Calculated properties

1. hP12-WB2 (space group P63/mmc): revPBE+D3 volume 9 Å³/atom; vs measured: volume 8.91 Å³/atom (diffraction)
2. BaLa$_2$In$_2$Se$_7$ (space group Pbam), on the r2SCAN+rVV10 structure: LAK theoretical band gap 1.5 eV
3. HgCl2 (space group Pnma): HSEsol lattice constant a 12.876 Å, lattice constant b 5.967 Å, lattice constant c 4.318 Å; vs measured: a = 12.735, b = 5.963, c = 4.325 Å (diffraction, on the paper's own axes)
4. LiLuF4 (space group I41/a): PBE0 bulk modulus 89 GPa; vs measured: bulk modulus 85 GPa (scheelite, 298 K, Birch-Murnaghan fit, synchrotron powder XRD)
5. nickel subsulfide (Ni$_3$S$_2$) (space group R32): AM05 spin moment of Ni 0.00 μB
6. hexagonal InGaO$_3$ (space group P6$_3$/mmc): r2SCAN meta-GGA volume 12 Å³/atom; vs measured: volume 11.42 Å³/atom (diffraction)
7. Laves phase CsBi2 (space group Fd-3m): LAK formation energy -0.3 eV/atom
8. La$_4$FeSb$_2$Se$_{10}$ (space group Pbcm): r2SCAN+D3 (remark: D3 may have made this false; in its own antiferromagnetic order) net magnetic moment 0.0 μB/atom
9. Cs$_2$Ag$_2$TiS$_4$ (space group P4$_2$/mcm): HSE06 hybrid DFT theoretical band gap 2.5 eV; vs measured: optical gap 2.44 eV (at an unstated temperature, from optical measurements)
10. AlSb (space group F-43m): PET-MAD, harmonic, on a structure that the potential relaxed and DFT didn't (remark: without LO-TO splitting) highest zone-center phonon frequency 305 cm-1; vs measured: highest zone-centre phonon 319 cm⁻¹ (infrared reststrahlen reflectivity)
11. palladium thiophosphate (Pd$_3$P$_2$S$_8$) (space group P$\bar{3}$m1), on the r2SCAN+rVV10 structure: DD-RSH-CAM with spin-orbit coupling theoretical band gap 3.2 eV; vs measured: optical gap 2.0 eV (roughly, at 300 K, from a Tauc plot of transmittance, on an exfoliated single crystal)
12. sodium ferrite (NaFeO$_2$) (space group Pna2$_1$): optB88-vdW volume 14 Å³/atom; vs measured: volume 13.60 Å³/atom (diffraction)